Calculated properties

PBE+rVV10L gives ordered W<sub>0.6</sub>Mo<sub>0.4</sub>(110) (C2/m) (8.4 Å film) a mean density of states in a window of roughly ±0.2 eV centred on E<sub>F</sub> of 0.744 states/eV per atom.

DFT (PBE) gives O3-NaScO<sub>2</sub> a computed maximum bandgap in the neighbourhood of the Fermi energy of 4.082 eV and a computed ε(lowest unoccupied) − ε(highest occupied) of 4.082 eV.

DFT-LDA gives ordered RuGe<sub>0.5</sub>Si<sub>0.5</sub>(100) (P2<sub>1</sub>) (14.4 Å film) (remark: doubtful: it includes the strain energy of another functional's geometry) a γ<sub>surf</sub> of 2.26 J/m2.

PET-OMAD-S (machine-learned potential) predicts that ordered Ge<sub>0.1</sub>Si<sub>0.9</sub> (R3m) has a C44 of 44.42 GPa.

rev-vdW-DF2 gives a neutral Cu interstitial in β-MgCl2 (P-3m1) (27-atom cell, Cl-rich) an E<sub>form</sub> of 4.05 eV.

DFT (PBEsol) predicts that neutral interstitial oxygen (O<sub>i</sub>) in CsLuAsBr (P-6m2) (32-atom cell) has a maximum displacement of a host atom from its unrelaxed position of 1.767 angstrom.

DFT (r2SCAN) gives a neutral molybdenum vacancy defect (Vac<sub>Mo</sub>) (site 1 of 4) in ordered W<sub>0.375</sub>Mo<sub>0.625</sub> (Pmmm) (32-atom cell, W-rich) (remark: doubtful: it includes the strain energy of another functional's geometry) an E<sub>form</sub> of 3.36 eV.

DFT (PBEsol) predicts that a slab cut parallel to the (10-10) plane of ZnTe (about 11 Å thick, with Se for the outermost Te) has an electron affinity χ of 3.92 eV.

DFT (PBE) gives a zinc-for-gallium substitution (Zn<sub>Ga</sub>) in GaAlO<sub>3</sub> (R32) (1 in 8) a lattice parameter a of 4.950 angstrom, a lattice parameter c of 13.39 angstrom, an average distance from the dopant site to its 6 nearest neighbors of 2.092 angstrom and an atomic volume change ΔΩ/Ω<sub>0</sub> of 0.513 %.

DFT (PBEsol) predicts that hexagonal CdS(10-10) (10.7 Å film) has an electron affinity χ of 4.52 eV. Measurements on CdS (P63mc) find an electron affinity of 4.8 eV (single crystal, photoemission).

DFT (r2SCAN) gives a neutral tungsten vacancy defect (Vac<sub>W</sub>) (site 1 of 3) in NbW<sub>3</sub>S<sub>2</sub>Se<sub>6</sub> (P1) (24-atom cell, from the pure elements) (remark: doubtful: it includes the strain energy of another functional's geometry) an E<sub>form</sub> of 4.84 eV.

HSE06@PBE gives zincblende Si<sub>0.5</sub>Ge<sub>0.5</sub>(110) (7.9 Å film, hydrogen-capped) a valence band maximum below the vacuum level of 4.93 eV.

DFT (PBE) gives altaite (PbTe) a computed energy gap of 0.78 eV. When PbTe (Fm-3m) is measured, the band gap is 0.19 eV (rock salt, 4 K, earlier experiment).

hybrid DFT (HSE06) gives Sc<sub>2</sub>GaN<sub>3</sub>(100) (Cmc2<sub>1</sub>) (16.1 Å film) an electron affinity χ of 1.54 eV.

DFT (r2SCAN) predicts that Na<sub>2</sub>PtH<sub>6</sub>(110) (Fm-3m) (5.1 Å film) has a slab thickness between the outermost nuclei of 4.690 angstrom and a shortest interatomic distance of 1.627 angstrom.

DFT (PBE) gives bcc Mo(111) (7.3 Å film) an avg. NN distance r<sub>NN</sub> of 2.595 angstrom, a slab thickness between the outermost nuclei of 5.935 angstrom and a shortest interatomic distance of 2.504 angstrom.

DFT (r2SCAN) gives a neutral lithium vacancy defect (Vac<sub>Li</sub>) in LiMnNbO<sub>4</sub> (P4<sub>3</sub>22) (28-atom cell) a total spin magnetic moment of the cell of 19 μ_B and a largest on-site spin moment of 4.362 μ_B.

rSCAN gives Ga substituting for Al (site 3 of 6) in Ru4IrCu3Al6 (Amm2) (16.7% Ga) a mean density of states in a window of roughly ±0.4 eV centred on E<sub>F</sub> of 0.461 states/eV per atom.

DFT (PBEsol) predicts that the (10-11) surface of PtNi2 (P-3m1) (4.3 Å film) has a mean density of states in a window of roughly ±0.2 eV centred on E<sub>F</sub> of 1.780 states/eV per atom, a spin polarisation in the vicinity of the Fermi level of -62.75 % and a largest on-site spin moment of 0.827 μ_B.

DFT-LDA predicts that a 2D slab of CdCl<sub>2</sub> (R-3m) (2 layers) has a computed lowest direct bandgap of 3.479 eV. In experiments on bulk CdCl2 (R-3m), the band gap is 6.4 eV (single crystal, near-normal-incidence reflectance).

PET-OMat-S+D3(BJ) (machine-learned potential) gives BiSbSeTe<sub>2</sub> (R3m) a bulk elastic modulus of 44 GPa.

DFT (PBE) predicts that ScAlAs<sub>2</sub>(11-20) (R-3m) (5.7 Å film) has a γ<sub>surf</sub> of 1.05 J/m2.

DFT (PBEsol) predicts that Nb2MoCo9 (R3m) has a formation energy of -0.19 eV atom⁻¹.

DFT (PBE) predicts that AgPb (Pm-3m) has a volume per atom of 24.5 Å^3/atom.